## InAlSb₂ (space group R3m)
PET-OMAD-S (machine-learned potential) results
modulus of rigidity (Hill average): 24.87 GPa
isotropic Young's modulus in the Voigt–Reuss–Hill (VRH) scheme: 63.44 GPa
elastic stiffness constant C11: 84.09 GPa
elastic stiffness constant C12: 29.56 GPa
elastic stiffness constant C13: 26.12 GPa
elastic stiffness constant C33: 91.80 GPa

## germanium (space group Cmcm)
DFT (PBE) results
modulus of rigidity (Hill average): 33.66 GPa
isotropic Young's modulus in the Voigt–Reuss–Hill (VRH) scheme: 82.22 GPa
νH: 0.222
Vickers hardness (empirical model): 5.082 GPa
aggregate compressional wave velocity VP: 4.512 km s⁻¹
lab value: Ge (Fd-3m): longitudinal speed of sound 5.18 km/s (293 K); Ge (cubic, Fd-3m): shear modulus 53.82 GPa (298 K), Young's modulus 130.3 GPa (298 K), Poisson's ratio 0.278; Ge (diamond, Fd-3m): Knoop hardness 780 kgf/mm², or 7.65 GPa (300 K)

## CrSi2 (space group P6422)
r2SCAN meta-GGA results
modulus of rigidity (Hill average): 176.8 GPa
isotropic Young's modulus in the Voigt–Reuss–Hill (VRH) scheme: 418.2 GPa
elastic stiffness constant C11: 455.4 GPa
elastic stiffness constant C12: 75.00 GPa
elastic stiffness constant C13: 115.3 GPa
lab value: shear modulus 153.3 GPa (single crystal), Young's modulus 354.6 GPa (single crystal), C11 372.2 GPa (single crystal), C12 45.3 GPa (single crystal), C13 82.6 GPa (single crystal)

## cubic indium nitride
DFT (PBE) results
modulus of rigidity (Hill average): 52.23 GPa
isotropic Young's modulus in the Voigt–Reuss–Hill (VRH) scheme: 137.0 GPa
ΔE relative to the WZ phase: 9.67 meV atom⁻¹
νH: 0.311
Vickers hardness (empirical model): 7.887 GPa
aggregate compressional wave velocity VP: 5.360 km s⁻¹
lab value: InN (P63mc): Vickers hardness 11.2 GPa